MS0 gives intermetallic MoRu₄Al₃ (P4/mmm, tetragonal) a density of states within about 0.2 eV of the Fermi level of 0.321 states/eV per atom.
GGA-PBEsol gives Ga₂In₂PSb₃ (R3m, rhombohedral) a density of states within about 0.2 eV of the Fermi level of 0.036 states/eV per atom, a shear modulus (Hill average) of 26.91 GPa, a Young's modulus (Hill average) of 68.78 GPa, an elastic constant C11 of 91.29 GPa, an elastic constant C12 of 33.62 GPa and an elastic constant C13 of 27.87 GPa.
r2SCAN-L predicts that intermetallic WRu₂Zn (Fm3̄m, cubic) has a density of states within about 0.2 eV of the Fermi level of 0.138 states/eV per atom.
r²SCAN predicts that intermetallic ScGa₃Al₂ (P3̄m1, trigonal) has a density of states within about 0.2 eV of the Fermi level of 0.213 states/eV per atom, a Drude plasma energy (along c) of 3.213 eV and a resistivity times mean free path, ρλ (in the basal plane) of 21.30 10⁻¹⁶ Ω m².
r²SCAN gives intermetallic V₂Fe (P3̄m1, trigonal) (under 7.5 GPa) a density of states within about 0.2 eV of the Fermi level of 0.437 states/eV per atom.
r²SCAN predicts that LaAuZn3 (I4mm) has a density of states within about 0.2 eV of the Fermi level of 0.668 states/eV per atom, a Drude plasma energy (mean over directions) of 5.320 eV, a Drude plasma energy (in the basal plane) of 5.625 eV, a Drude plasma energy (along c) of 4.649 eV, a resistivity times mean free path, ρλ (mean over directions) of 10.31 10⁻¹⁶ Ω m² and a resistivity times mean free path, ρλ (in the basal plane) of 8.871 10⁻¹⁶ Ω m².
SOGGA predicts that B₅N₄Sb (I4̄m2, tetragonal) has a density of states within about 0.2 eV of the Fermi level of 0.119 states/eV per atom.
HSE gives intermetallic Mo₃Cu (Immm, orthorhombic) a density of states within about 0.2 eV of the Fermi level of 0.599 states/eV per atom and a mean Fermi velocity of 5.176 10⁵ m/s.
GGA-PBEsol predicts that Hf3TaCN3 (Pm-3m) (on the lattice of Hf3ZrCN3) has a density of states within about 0.2 eV of the Fermi level of 0.307 states/eV per atom.
WC predicts that strontium manganese germanide (SrMnGe) (P4/nmm, tetragonal) (+1% strain applied along the [001] axis) has a density of states within about 0.2 eV of the Fermi level of 0.672 states/eV per atom, a spin polarisation near the Fermi level of -28.64 % and a largest spin moment on one atom of 2.215 μB. When unstrained SrMnGe (P4/nmm) is measured, the ordered moment is 3.29 μB (powder, for Mn, neutron diffraction).
vdW-DF3-opt2 gives Ag2HgSiSe3Te (Cm) a density of states within about 0.2 eV of the Fermi level of 0.069 states/eV per atom.
LDA predicts that intermetallic Ti₂NbAl₅ (I4/mmm, tetragonal) has a density of states within about 0.2 eV of the Fermi level of 0.603 states/eV per atom.